Computed values

In the lab, Pd3Ti2 (Cmcm) shows a volume of 15.33 Å³/atom (diffraction).
Task: estimate the CHGNet 0.3.0 (machine-learned potential) result for Pd3Ti2 [Cmcm].
Answer: volume 15 A^3/atom